Computed values

When unstrained Fe3Ga (Fm-3m) is measured, the ordered moment is 1.7 μB (for Fe). Calculations on Fe3Ga (Immm, No. 71) (+2% uniaxial strain parallel to [010]) with SCAN yield an average DOS within approximately ±0.2 eV of the Fermi level of 0.478 states/eV per atom, a Fermi velocity averaged over the Fermi surface of 4.646 10⁵ m/s, a spin polarization ratio near the Fermi energy of -31.62 % and a maximum spin magnetic moment on a single atom of 2.639 μ_B. With r2SCAN+rVV10, we obtain for PtSnS2Se (C2/m, No. 12) a bulk modulus B of 30 GPa. With CHGNet 0.3.0+D3(BJ) (machine-learned potential), we obtain for RbKZnSn (P21/m) (remark: doubtful: it relaxed to a cell whose proportions differ from the given one's by over 8%) a mean atomic volume of 35 Å³/atom. Calculations on Hf4Cr (I4/m, No. 87) with PET-OMat-S (machine-learned potential) yield an enthalpy of formation of 0.1 eV per atom. Calculations on Ga5As4Sb (I-4m2) with AM05 yield a mean atomic volume of 24 Å³/atom. With r2SCAN meta-GGA, we obtain for NaCl-type InAs an average DOS within approximately ±0.2 eV of the Fermi level of 0.543 states/eV per atom, a Fermi velocity averaged over the Fermi surface of 7.924 10⁵ m/s, a ħω_p (directional average) of 6.801 eV and a direction-averaged ρλ of 9.880 10⁻¹⁶ Ω m². Calculations on Ta3WNi2 (Fmm2) with EAM (force field) yield a bulk modulus B of 196 GPa. With DFT (PBEsol), we obtain for BaMg2S3 (P-3m1, No. 164) a C13 of 41.21 GPa, a C33 of 121.2 GPa, a C44 of 40.58 GPa, a Hill-averaged Poisson ratio of 0.271, a speed of sound (longitudinal, polycrystalline) of 5.467 km/s and an aggregate shear-wave velocity VS of 3.062 km/s.